DFT results

At the AM05 level, Cr23C6 in Fm-3m shows a spin moment of chromium of 0.00 Bohr magnetons. According to SCAN, orthorhombic Pd(IO3)2 in Pbca, no. 61 has a heat of formation of -0.37 eV per atom. According to HSE06, scheelite-type CaMoO4 (on the r2SCAN structure) has a calculated energy band gap of 4.88 eV. Measurements on it find a band gap of 4.5 eV (tetragonal scheelite, single crystal, optical absorption). According to LAK, tetragonal Fe2As in P4/nmm, no. 129 has a heat of formation of 0.05 eV per atom. At the an optimally tuned hybrid with spin-orbit coupling level, orthorhombic K2AgVS4 in Fddd, no. 70 (on the r2SCAN+rVV10 structure) shows a calculated min. direct gap of 2.94 eV. According to HSE06+D3, β-brass (CuZn) has a stiffness matrix element C33 of 153 GPa, a stiffness matrix element C44 of 114 GPa and a stiffness matrix element C66 of 114 GPa. Experiment gives it a C44 of 82.2 GPa (beta-brass, single crystal, 298 K, ultrasonic pulsing). According to r2SCAN, orthorhombic Cs2MgGe3Se8 in P212121, no. 19 has an energy of cohesion of 3.35 eV per atom. According to r2SCAN, cubic BSb in F-43m, no. 216 has an a-axis length of 5.248 Å. At the PBE0 level, orthorhombic Cs2HgSe2 in Pbam, no. 55 (on the r2SCAN+rVV10 structure) shows a calculated min. direct gap of 3.57 eV. In experiments on it, the band gap is 2.9 eV (powder, diffuse reflectance). At the LDA level, rock-salt CrN in Fm-3m, no. 225 shows a spin moment of chromium of 1.65 Bohr magnetons. Measurements on CrN (Fm-3m) find an ordered moment of 2.4 μB (for Cr, in the orthorhombic phase below the Néel point, by neutron diffraction). At the HSE06 level, wurtzite ZnS (on the r2SCAN structure) shows a calculated energy band gap of 3.43 eV. In the lab, it shows a band gap of 3.91 eV (2H, 2 K, gap at Gamma). According to revPBE+D3, Eu3Sb4S9 in Pnma has a total magnetic moment per atom of 1.29 μ_B/atom. According to PBEsol with ACBN0's U's, tetragonal InAlP2 in I-42d, no. 122 (on the r2SCAN structure) has a calculated energy band gap of 2.50 eV. Experiment gives Al0.5In0.5P (alloy, F-43m) a smallest direct gap of 2.69 eV (film, 5 K). At the PBEsol level, alpha-ZrW2O8 shows a bulk modulus of 98 GPa. Measurements on it find a bulk modulus of 104.3 GPa (0 K, resonant ultrasound). At the rVV10 level, rock-salt RbCl shows a P-wave velocity of 3.29 km s⁻¹, a transverse sound velocity of 1.76 km s⁻¹ and a Debye temp. of 166 K. In experiments on it, the longitudinal speed of sound is 3.077 km/s (isotropic speed), the transverse speed of sound is 1.62 km/s (B1, polycrystal) and the Debye temperature is 165 K (calorimetric, limit T to 0 K). According to vdW-DF2, claudetite I (As2O3) has a cell volume per atom of 17.8 A^3/atom. Experiment gives it a volume of 15.41 Å³/atom (diffraction).